Computed values

TlBiS2 (space group R-3m) was studied in rev-vdW-DF2, where its formation energy per atom equals -0.47 eV/atom.
Within rev-vdW-DF2, D019 YAl3 is found to have a formation energy per atom of -0.46 eV/atom. Measurements on it find a formation enthalpy of -186 kJ/mol (give or take 0.019, at 298 K, by high-temperature Calvet calorimetry).
Within RPBE, OsO4 (space group C2/c) is found to have a formation energy per atom of -1.04 eV/atom. In the lab, it shows a formation enthalpy of -0.8169 eV/atom (yellow, 298 K).
Within BEEF-vdW, rutile RuO2 is found to have a formation energy per atom of -0.99 eV/atom. As measured, it has a formation enthalpy of -72 kcal/mol (298 K).
Within vdW-DF-cx, lillianite Pb3Bi2S6 is found to have a formation energy per atom of -0.50 eV/atom.
wurtzite AlN (space group #186) was studied in r2SCAN+rVV10, where its formation energy per atom equals -1.68 eV/atom. As measured, it has a formation enthalpy of -318 kJ/mol (298.15 K).
AlB2-type TaB2 (space group #191) was studied in vdW-DF3-opt2, where its formation energy per atom equals -0.66 eV/atom. When it is measured, the formation enthalpy is -209.3 kJ/mol, or -0.7231 eV/atom (hexagonal).
perovskite SmScO3 was studied in rVV10, where its formation energy per atom equals -3.73 eV/atom.
KDP-type NH6AsO4 was studied in r2SCAN+D4, where its formation energy per atom equals -0.95 eV/atom. In the lab, NH6AsO4 (I-42d) shows a formation enthalpy of -1059.8 kJ/mol (single crystal, 298.15 K).
Within optB88-vdW, BaSn2S5 (space group #56) is found to have a formation energy per atom of -0.95 eV/atom.
Within PBE+D3, CsCl-type YAg is found to have a formation energy per atom of -0.34 eV/atom. In the lab, it shows a formation enthalpy of -53.6 kJ/mol.
orthorhombic LaRhO3 was studied in r2SCANh, where its formation energy per atom equals -2.44 eV/atom.
Within SCAN, rock-salt SrSe (space group Fm-3m) is found to have a formation energy per atom of -2.31 eV/atom. As measured, it has a formation enthalpy of -385.8 kJ/mol (298 K).
Within HSEsol, olivine-type Cd2GeO4 (space group #62) is found to have a formation energy per atom of -1.47 eV/atom.
Within B3LYP, Zn2SiO4 (space group R-3) is found to have a formation energy per atom of -2.29 eV/atom. In the lab, it shows a formation enthalpy of -1636.7 kJ/mol (298 K).
Within MACE-MPA-0 (a learned potential that was trained on PBE), at its own relaxed structure and not DFT's, orthorhombic SiS2 (space group #72) is found to have a formation energy per atom of -0.68 eV/atom. In experiments on it, the formation enthalpy is -250.6 kJ/mol (298 K).
MnGa4 (space group #229) was studied in BEEF-vdW, where its formation energy per atom equals -0.15 eV/atom.
Within r2SCANh, CsYZnSe3 (space group Cmcm) is found to have a formation energy per atom of -1.71 eV/atom.
rocksalt PbSe was studied in MACE-MPA-0 (a learned potential that was trained on PBE), at its own relaxed structure and not DFT's, where its formation energy per atom equals -0.58 eV/atom. In the lab, it shows a formation enthalpy of -24.6 kcal/mol (clausthalite).
Cs2MgSn3Se8 (space group #19) was studied in MS2, where its formation energy per atom equals -0.81 eV/atom.
Within r2SCAN0, orthorhombic ZnGeN2 (space group Pna21) is found to have a formation energy per atom of -0.38 eV/atom.
Within r2SCAN+D4, HoB2 (space group P6/mmm) is found to have a formation energy per atom of -0.71 eV/atom.
chalcopyrite CuAlS2 (space group I-42d) was studied in r2SCAN, where its formation energy per atom equals -0.97 eV/atom.
A15 Nb3Ge (space group Pm-3n) was studied in r2SCAN+D3, where its formation energy per atom equals -0.35 eV/atom.